First-principles data

| crystal | symmetry | experimental value | functional | cell volume per atom [A^3/atom] |
|---|---|---|---|---|
| stannite Cu₂ZnGeSe₄ | I4̄2m | volume = 21.73 Å³/atom (diffraction) | PET-OMAD-S (machine-learned potential) | 21 |